Computed values

Task: estimate the r²SCAN result for Ba2SbBr (R-3m, no. 166) (on the lattice of Ba2BiBr).
Answer: bulk modulus 20 GPa

Q: What does BEEF-vdW give for tungsten diboride (R-3m, no. 166)?
A: The bulk modulus is 309 GPa.
As measured, WB2 (P63/mmc) has a bulk modulus of 349 GPa (powder, ultrasonic).

Q: What does PET-OMat-S+D3(BJ) (machine-learned potential) give for Hg4SSe3 (Pmm2, no. 25)?
A: The bulk modulus is 49 GPa.

Task: estimate the r²SCAN result for intermetallic Ca2Pt2Hg (Immm, no. 71).
Answer: bulk modulus 83 GPa